DFT results

* Mg2Cd3ZnO6 [P2/m, no. 10]: DFT-r2SCAN V/N 11.9 A^3/atom
* Ruddlesden–Popper Sr3Ti2O7 [I4/mmm]: DFT-PBEsol V/N 12.7 A^3/atom [observed: volume = 12.92 Å³/atom (diffraction)]
* ordered Hg0.25Mg0.75Se0.5Te0.5 [R3m, no. 160]: MACE-MPA-0 (machine-learned potential) V/N 31.5 A^3/atom
* LiBGeO4 [I-4, no. 82], -0.5% biaxial strain in the (110) plane: PET-MAD-S 1.6 (machine-learned potential) V/N 9.9 A^3/atom [observed: unstrained LiBGeO4 (I-4): volume = 9.99 Å³/atom (diffraction)]
* SrHfFe4Ge4 [C2/m, no. 12]: DFT-PBEsol V/N 15.8 A^3/atom
* Ru3Ir3Co [Cm, no. 8], spins parallel: BLYP V/N 14.4 A^3/atom
* Nb4GaC2P [P-6m2], at 4.5 GPa: MACE-MPA-0 (machine-learned potential) V/N 14.0 A^3/atom
* NaLiRaSnSe4 [I-4], -2.4% biaxial strain in the (001) plane: PET-MAD-S 1.6 (machine-learned potential) V/N 29.4 A^3/atom
* KCoBr3 [P6_3/mmc, no. 194], no spin: DFT-r2SCAN V/N 26.5 A^3/atom
* ordered In1.5Al1.5N2As [P3m1, no. 156]: DFT-PBEsol V/N 16.4 A^3/atom
* Sr2AuAl [R3m, no. 160]: MACE-MPA-0 (machine-learned potential) V/N 35.9 A^3/atom
* Zr3NbMg2C2 [P-3m1, no. 164], P3m1 order with 0% unlike pairs: DFT-PBEsol V/N 18.0 A^3/atom
* PdPtCu4Zn6 [I4/mmm, no. 139]: DFT-HSE06 V/N 13.5 A^3/atom
* ordered Zn0.25Cd0.75Te0.25Se0.75 [R3m, no. 160]: PBE0-1/3 V/N 28.6 A^3/atom
* Hg7Se6Te [R3m, no. 160], at 0.5 GPa: BEEF-vdW V/N 32.4 A^3/atom
* tungsten disulfide (WS2) [P-6m2, no. 187], at 0.5 GPa: GFN1-xTB (tight binding) (remark: doubtful: it relaxed to a cell whose proportions differ from the given one's by over 8%) V/N 17.3 A^3/atom [observed: WS2 (R3m) at ambient pressure: volume = 17.74 Å³/atom (diffraction)]